Compound  Space group  Case  Theory  Remark  Result  expt.
Ti$_2$AsTe$_2$  #166  -  r2SCAN+rVV10  -  shear modulus μ 28 GPa; Young's modulus of elasticity 69 GPa  -
half-Heusler LuPdBi  -  -  r2SCAN+rVV10  -  shear modulus μ 44 GPa; Young's modulus of elasticity 114 GPa  -
(1 1 $\bar{2}$) Pd$_7$Ga$_3$ surface  #12  -  r2SCAN  -  H$_2$S adsorption energy ΔE$_{ads}$ in the molecular state from r2SCAN -0.76 eV  -
Cu6TaNbSe8  F-43m  -  a fit to the RPA's screening (on r2SCAN's bands)  -  inverse screening radius 1.25 Å⁻¹  -
Sc16WMo7O48  Fmmm  -  r2SCANh  -  formation energy per atom -3.08 eV per atom  -
V$_3$GaC  #63  isolated Hf solute atom  r2SCAN  -  solution energy of Hf on the V site -0.01 eV; heat of solution of hafnium on the vanadium sublattice at the solubility limit 0.76 eV; volume change per Hf atom substituting for V 7.4 Å^3  -
MgHg3S4  P-43m  -  r2SCAN+rVV10  -  formation energy per atom -0.55 eV per atom  -
(1 0 1) PbNi$_2$V$_2$O$_8$ surface  #110  -  r2SCAN+U  may be polar  surface formation energy 0.90 J m⁻²  -
K$_3$AsSe$_4$  #62  neutral selenium-site vacancy (VSe), at the Se-rich extreme  r2SCAN  -  E$_{form}$ 0.70 eV  -
NaZnPO$_4$  #14  -  r2SCAN+rVV10  -  net magnetization 0.00 μB per atom  -
SrCu$_4$Si  #187  -  r2SCAN  -  atomic volume 15.9 Å^3/atom  -
Sc$_8$C$_3$N  #166  interstitial aluminum (Al$_\text{i}$)  r2SCAN  -  single-Al insertion potential -0.68 V; relaxation volume of one Al interstitial 26.6 Å^3; change in total magnetization of the cell upon insertion of one Al atom 1.71 Bohr magnetons  -
B3 AlSb  -  -  r2SCAN  -  bulk modulus B$_0$ 56 GPa  bulk modulus 58.2 GPa
(11$\bar{2}$0) FeCoSi surface  #164  -  r2SCAN  -  surface formation energy 2.20 J m⁻²  -
monoclinic AlNbO4  C2/m  -  HSE06  -  atomic volume 11.7 Å^3/atom  -
Ca$_2$NiO$_3$Cl  #129  -  r2SCAN+U+rVV10  -  atomic volume 13.6 Å^3/atom  -
CdSc$_2$O$_4$  #227  -  r2SCAN  -  atomic volume 13.0 Å^3/atom  -
CsUVO$_6$  #14  -  r2SCAN+rVV10  -  energy of the self-trapped electron level below the conduction band edge 1.22 eV; self-trapping energy of the electron polaron 0.48 eV  -
Hf$_5$Si$_4$  #92  interstitial aluminum (Al$_\text{i}$)  r2SCAN  with one Si atom pushed out of its site, with the framework broken  binding energy of a single interstitial Al atom -2.83 eV  -
Cs$_2$Bi$_2$O$_5$  #1  -  HSE06  -  calculated E$_{gap}$ 3.16 eV  -
Y2NiAlGe5  Amm2  -  r2SCAN  -  shear modulus μ 56 GPa; Young's modulus of elasticity 139 GPa  -
Ga$_3$Tc(NO$_2$)$_4$(NO$_3$)$_{16}$  #82  -  r2SCAN+rVV10  -  atomic volume 11.9 Å^3/atom  -
LuBiO$_2$  #166  interstitial helium (He$_\text{i}$)  r2SCAN  -  binding energy of a single interstitial He atom -1.20 eV; relaxation volume of one He interstitial 5.5 Å^3; change in total magnetization of the cell upon insertion of one He atom 0.00 Bohr magnetons  -
Sr$_8$Al$_7$  #198  -  r2SCAN  the magnetic order is undecided  net magnetization 0.19 μB per atom  -